Computed values

| Crystal | Symmetry | experiment | Method | Remark | Volume [Å³/atom] |
|---|---|---|---|---|---|
| monoclinic Cu2GeS3 | Cc | - | vdW-DF-cx | - | 18.2 |
| SrFe12O19 | P63/mmc | volume 10.39 Å³/atom (diffraction) | HSE06+D3 | D3 may have made this false | 10.6 |